Computed values

Crystal, Space group, Case, Method, Remark, Result, expt.
ZrTiS4, "P-3m1, No. 164", "neutral V(Zr), calculated in a cell of 24 atoms", PBE+D3(BJ), "doubtful: the moment doesn't fit the electron count, so bands are partly filled on this k-mesh", net spin magnetic moment per cell 2.16 μ_B; largest local magnetic moment (spin contribution) 0.255 μ_B, -
Nb2AsP, "Imm2, No. 44", "(010) face, 6.8 Å thick", PBE, -, electronic DOS in a window of about ±0.2 eV centered on the Fermi energy 0.583 states/eV per atom, -
zinc metasilicate, "C2/m, No. 12", -, rigid-ion Morse (force field), doubtful: it relaxed to a cell whose proportions differ from the given one's by over 8%, cell volume per atom 10.8 A^3/atom, ZnSiO3 (C2/c): volume 11.05 Å³/atom (diffraction)
CuPt-ordered GaAlAs2, R3m, "(11-20) surface, 6.0 Å film", LDA, doubtful: it includes the strain energy of another functional's geometry, specific surface energy 0.93 J/m², -